Al5InAs3Sb3 [#156] | DFT-LDA (remark: doubtful: it includes the strain energy of another functional's geometry) | formation energy: -0.23 eV/atom
HfAg2Se3 [#44] | DFT (PBEsol) | theoretical band gap: 1.27 eV
InPdNi2 [#123], lattice parameters set to Ni2AuIn values | HSE12s | theoretical band gap: 0.00 eV
PtBaAs2O8 [#12] | r²SCAN+D3(BJ)-ATM (remark: doubtful: it includes the strain energy of another functional's geometry) | formation energy: -1.59 eV/atom
Ge6S2Te3Se [#8] | DFT (PBEsol) | frequency of the lowest Γ-point optical mode (negative values denote imaginary frequencies): 46.77 cm^-1
boron monosulfide [#164] | HSE06 hybrid DFT | theoretical band gap: 3.03 eV [measured: BS (rhombohedral layered r-BS, R-3m): band gap 3.1 eV (powder, 300 K, UV-visible absorption spectroscopy)]
ordered Cd0.75Zn0.25O [#215] | r2SCAN meta-GGA (remark: without LO-TO splitting) | maximum zone-center phonon frequency (no LO-TO splitting): 507 cm^-1
calcium wolframate [#141] | r2SCAN meta-GGA (remark: without LO-TO splitting) | maximum zone-center phonon frequency (no LO-TO splitting): 976 cm^-1 [measured: CaWO4 (scheelite, I41/a): highest zone-centre phonon 912 cm⁻¹ (single crystal, Raman, Ag mode)]
beta-cristobalite silicon(IV) oxide [#122], +4.5% biaxial strain parallel to (100) | OFR2 | theoretical band gap: 5.45 eV [measured: unstrained SiO2 (amorphous, fused silica): band gap 9.0 eV (298 K)]
Ga3PAs2 [#186] | HSE06 hybrid DFT | theoretical smallest direct gap: 1.593 eV
Li7O2Cl3 [#139] | DFT-LDA | effective mass of electrons: 0.56 m_e
ordered LiAlSi0.5Ge0.5 [#115] | DFT-LDA | atomic volume: 16.8 Å³/atom
CuYBaS3 [#63], +3.38% [001]/[010] shear strain | DFT (PBEsol) (remark: doubtful) | ε(0): 14.9
MgLiSeI [#160] | r²SCAN-L | atomic volume: 28.4 Å³/atom
AlKS2 [#5] | DFT (PBEsol) | compression modulus: 17 GPa
Sr3Ra3Te2O4 [#2] | DFT (PBEsol) | frequency of the lowest Γ-point optical mode (negative values denote imaginary frequencies): 31.38 cm^-1 | average high-frequency dielectric constant: 4.870 | n_∞ (orientational average): 2.207